Within r2SCAN meta-GGA, monoclinic K2MgGeSeS3 (space group Cm) is found to have a V/N of 24.8 Å³/atom.

Within r²SCAN+D3(BJ), monoclinic As3PS6 (space group Pm) is found to have a formation energy of -0.15 eV/atom.

Within HSEsol+SOC, Mg2Sb3As (space group C2) is found to have a computed band gap E_g of 1.21 eV.

tetragonal MnFe2Ni (space group I4/mmm) was studied in DFT (PBEsol) (remark: doubtful; without LO-TO splitting), where its highest phonon wavenumber at q = 0 (without LO–TO splitting) equals 279 1/cm.

Within PBEsol+DMFT, tetragonal Co4Al3Si (space group P4/mmm) is found to have a largest long-lived d-shell local moment in the paramagnetic state of 0.253 Bohr magnetons, a largest instantaneous d-shell moment m_inst of 1.324 Bohr magnetons and a ratio of the quasiparticle effective mass to the band mass of 1.504.

cubic nickel orthosilicate (space group Fd-3m) was studied in vdW-DF, where its highest spin moment of any atom equals 1.577 Bohr magnetons. When Ni2SiO4 (Pnma) is measured, the ordered moment is 2.03 μB (for Ni, 2 K, neutron powder diffraction).

orthorhombic Ti2TaSi3 (space group Pmmm) was studied in r²SCAN-L, where its V/N equals 14.7 Å³/atom.

monoclinic InHgBi2P2 (space group Pm) was studied in DFT (PBEsol), where its V/N equals 24.6 Å³/atom.